{"formula": "CsRb2VO4", "sg": "I-42m", "case": "at 2.5 GPa", "xc": "DFT-r2SCAN", "calculated energy band gap [eV]": 4.3}
{"formula": "Hf5Ru3", "sg": "#123", "xc": "DFT (LDA)", "calculated energy band gap [eV]": 0.0}
{"formula": "Zr4P2SeS3", "sg": "#6", "xc": "HSE03+SOC", "calculated energy band gap [eV]": 0.0}
{"formula": "CaLaAgSe3", "sg": "#11", "case": "on the lattice of CaLaAgTe3", "xc": "DFT (LDA)", "calculated energy band gap [eV]": 1.1}
{"formula": "LaY2Sn", "sg": "#99", "xc": "HISS+SOC", "calculated energy band gap [eV]": 0.0}
{"formula": "K2PbGeBr6", "sg": "R3", "case": "at 1.5 GPa", "xc": "DD-RSH-CAM", "calculated energy band gap [eV]": 2.9}
{"formula": "Li2ReCl6", "sg": "#148", "xc": "HSE06+D3(BJ)", "calculated energy band gap [eV]": 2.8}
{"formula": "ScRh2NiB", "sg": "P4/mmm", "xc": "DFT-HSE06", "calculated energy band gap [eV]": 0.0}
{"formula": "3R-WS2", "case": "at 1.5 GPa", "xc": "HSE06+D3(BJ)", "calculated energy band gap [eV]": 1.2, "experimental value": "WS2 (3R, R3m) at ambient pressure: optical gap = 2.07 eV"}
{"formula": "AlTeSe", "sg": "#1", "case": "on the lattice of ScTeSe", "xc": "DFT-HSE06", "calculated energy band gap [eV]": 0.9}
{"formula": "Ga4Al3PAs6", "sg": "#160", "xc": "DFT-r2SCAN", "calculated energy band gap [eV]": 1.4}
{"formula": "Sc2ZrIn", "sg": "#47", "xc": "WC", "calculated energy band gap [eV]": 0.0}
{"formula": "K2PbTiTe4", "sg": "#10", "xc": "DFT-PBEsol", "calculated energy band gap [eV]": 0.0}
{"formula": "CaZn2P2", "sg": "#164", "case": "+3% biaxial strain in the (0001) plane", "xc": "TASK", "calculated energy band gap [eV]": 1.4}
{"formula": "Cs2TlCl3", "sg": "#71", "case": "+1.5% biaxial strain in the (001) plane, other dimensions held", "xc": "DFT-HSE06", "calculated energy band gap [eV]": 5.0}
{"formula": "MnCo2Sn", "sg": "P4/mmm", "xc": "SCAN+rVV10", "calculated energy band gap [eV]": 0.0}
{"formula": "InAl4N2P3", "sg": "#160", "case": "+3% biaxial strain in the (10-10) plane, other dimensions held", "xc": "DFT-HSE06", "calculated energy band gap [eV]": 0.2}
{"formula": "Mn6Mo2W", "sg": "#69", "xc": "PBEsol+DMFT", "calculated energy band gap [eV]": 0.0}
{"formula": "Ti3Ru4Al", "sg": "R-3m", "xc": "DFT-HSE06", "calculated energy band gap [eV]": 0.0}
{"formula": "ZnGeP2", "sg": "#115", "xc": "optB86b-vdW", "remark": "doubtful: the gap is so narrow that the bands may be crossed or inverted", "calculated energy band gap [eV]": 0.1, "experimental value": "ZnGeP2 (I-42d): band gap = 2.0 eV (single crystal, absorption edge and electroreflectance)"}
{"formula": "orthorhombic CuGeO3", "sg": "Pmma", "case": "-1.5% uniaxial strain along [010]", "xc": "DFT-r2SCAN", "remark": "not the ground state", "calculated energy band gap [eV]": 1.0, "experimental value": "unstrained CuGeO3 (Pmma): optical gap = 3.5 eV (roughly, at an unstated temperature, from the absorption edge)"}
{"formula": "AlGaTe5", "sg": "#82", "xc": "DFT-HSE06", "calculated energy band gap [eV]": 1.8}
{"formula": "TaZrCGe", "sg": "#187", "case": "on the lattice of HfZrCGe", "xc": "DFT-HSE06", "calculated energy band gap [eV]": 0.0}
{"formula": "Ca2Au", "sg": "#64", "case": "-1% uniaxial strain along [100]", "xc": "HISS", "calculated energy band gap [eV]": 0.0}
{"formula": "ScPt2Zn3", "sg": "P6/mmm", "case": "+1% biaxial strain in the (0001) plane, other dimensions held", "xc": "DFT-HSE06", "calculated energy band gap [eV]": 0.0}
{"formula": "fluorite CaF2", "xc": "DFT-HSE06", "calculated energy band gap [eV]": 9.3, "experimental value": "band gap = 12.0 eV"}
{"formula": "Sr2AuSb", "sg": "#38", "xc": "DFT-HSE06", "remark": "doubtful: the gap is so narrow that the bands may be crossed or inverted", "calculated energy band gap [eV]": 0.1}
{"formula": "Al2Se2Te", "sg": "#109", "xc": "vdW-DF-cx", "calculated energy band gap [eV]": 2.5}
{"formula": "Tl2SBr3Cl3", "sg": "Fmm2", "xc": "LAK", "calculated energy band gap [eV]": 1.7}
{"formula": "BaIrSiO6", "sg": "#149", "case": "-2% uniaxial strain along [11-20]", "xc": "DFT-HSE06", "remark": "doubtful", "calculated energy band gap [eV]": 1.0}
{"formula": "GaAlSSe2", "sg": "#9", "case": "-1.5% biaxial strain in the (001) plane", "xc": "DFT-r2SCAN", "calculated energy band gap [eV]": 2.8}
{"formula": "Zn2SiO4", "sg": "#121", "case": "+0.5% uniaxial strain along [001]", "xc": "DFT-HSE06", "calculated energy band gap [eV]": 4.6, "experimental value": "unstrained Zn2SiO4 (willemite, R-3): band gap = 5.4 eV"}